- NiAuSn4 in P4/mmm: LDA formation energy -0.2 eV/atom
- LaHfAs in P4/nmm: r2SCAN density ρ 8.877 g/cm3, average nearest-neighbor distance 2.959 Å, lattice parameter along the a axis 4.204 Å, c-axis lattice parameter 8.303 Å, average Hf-site bond length (8 nearest neighbors) 2.923 Å
- indium metal in Cmcm: PBEsol density of states within about 0.4 eV of the Fermi energy 0.465 states/eV per atom, direction-averaged ω_p 10.17 eV, (ρλ)_avg over directions 7.220 10⁻¹⁶ Ω m²; vs measured: In (I4/mmm): plasma energy = 10.9 eV (unrestricted Drude plus two-Lorentz fit)
- Hg4SiGe3Te4 in P3m1: r2SCAN+rVV10 density of states within about 0.4 eV of the Fermi energy 0.228 states/eV per atom, highest Γ-point phonon frequency of the simulation cell 227.5 cm^-1, E_mix (ref. HgGeTe and HgSiTe, both P3m1) 0.303 meV per atom
- Mn2FeGa in F-43m: HSE12 (remark: doubtful) lowest optical phonon frequency at Γ (imaginary shown as negative) 151.4 cm^-1
- MgZnO2 in P6_3mc, at 3 GPa: r2SCAN calculated E_gap 2.3 eV; vs measured: Mg0.5Zn0.5O (alloy): band gap = 4.5 eV (film)
- Nb2BC in Amm2, on the lattice of V2BC: r2SCAN+rVV10 density of states within about 0.2 eV of the Fermi energy 0.288 states/eV per atom, average electron speed at the Fermi level 7.833 10⁵ m/s
- InTaO4 in C2/m, +1.5% uniaxial strain along [010]: PBEsol cell volume per atom 14 Å³/atom; vs measured: unstrained InTaO4 (P2/c): volume = 11.98 Å³/atom (diffraction)
- lithium zinc orthophosphate in I-4, +1% uniaxial strain along [100]: r2SCAN cell volume per atom 12 Å³/atom; vs measured: unstrained LiZnPO4 (Cc): volume = 11.97 Å³/atom (diffraction)
- Ta2HfVN4 in P4mm: vdW-DF3-opt2 density of states within about 0.2 eV of the Fermi energy 0.507 states/eV per atom
- Ca2Sn3O8 in C2/m, -2% uniaxial strain along [010]: PBEsol calculated E_gap 2.7 eV
- InMoO4F in C2/m: r2SCAN shortest Mo nearest-neighbour distance 1.760 Å, longest center-to-vertex distance in the Mo coordination polyhedron 1.766 Å
- In3Ga2N4As in R3m: r2SCAN+SOC formation energy -0.2 eV/atom
- HgPb2I2Cl2 in Cm: HISS cell volume per atom 41 Å³/atom
- B2 ruthenium monoaluminide in Pm-3m, -1.2% uniaxial strain along [001]: r2SCAN ρλ figure of merit for basal-plane transport 5.572 10⁻¹⁶ Ω m², c-axis resistivity scaling figure of merit (ρ_0λ) 5.322 10⁻¹⁶ Ω m², ΔE vs. the undeformed cell 1.527 meV per atom, longitudinal stress in uniaxial tension (+) or compression (−) -3.129 GPa
- NiAs-type titanium monosulphide, +4.5% shear strain between [11-20] and [1-100]: LDA lowest optical phonon frequency at Γ (imaginary shown as negative) 256.8 cm^-1